crystal, symmetry, system, functional, remark, theoretical bandgap [eV], experiment
ordered Zr₀.₅Ti₀.₅O₂, #13, "under biaxial strain of -3% in the (010) plane, other dimensions fixed", DFT (r2SCAN), -, 3.53, "unstrained Zr0.5Ti0.5O2 (alloy, Pbcn): band gap = 3.65 eV (diffuse reflectance at room temperature)"
AcMnTeO₆, #162, -, HSE03, not the ground state, 0.00, -
Ga₄GeSb₂Te, #42, I4̄2m ordered phase, MN15, -, 1.74, -
elemental silicon, #12, -, GFN1-xTB (tight binding), -, 0.42, Si (α): band gap = 1.1 eV
ordered Si₀.₄Ge₀.₆, #160, -, hybrid DFT (HSE06), -, 1.08, "Si0.4Ge0.6 (alloy, amorphous): optical gap = 1.41 eV (film, hydrogenated alloy)"
La₂Pt₈P, #38, uniaxial strain ε = +0.8% along [100], DFT (r2SCAN), -, 0.00, -
zinc dichloride, #166, -, hybrid DFT (HSE06), -, 5.70, -
La₂YBiTe₂, #44, "uniaxial strain ∥ [001]: +2.4%, transverse dimensions constant", HSE12, -, 0.00, -
BaMn₂F₆, #162, ↑↑ spin arrangement, hybrid DFT (HSE06), -, 4.63, -
Au₄Sc₄TeSe₇, #6, with the lattice vectors of Au₄In₄TeSe₇, DFT (r2SCAN), "doubtful: a control may not isolate what it is meant to, or may not be quite as described", 1.34, -
Cs₂Rb₂AgAuP₂, #5, -, hybrid DFT (HSE06), -, 1.63, -
C₆H₁₆Al₂Cl₄N₂, #2, uniaxial strain ε = -0.5% along [010], HSE06+D3, -, 7.00, -
GaAlSbAs, #25, -, hybrid DFT (HSE06), -, 0.83, -
BaFeS2O8, P-3m1, -0.75% uniaxial strain along [0001], r²SCAN0, -, 5.21, -
3R-Nb₂CS₂, -, uniaxial strain ε = -1.6% along [112̄0], vdW-DF2, -, 0.00, "unstrained Nb2CS2 (MXene): band gap = 0 eV (a metal, no gap)"
Ru6Cd5P, Immm, at 10 GPa, DFT-PBEsol, -, 0.00, -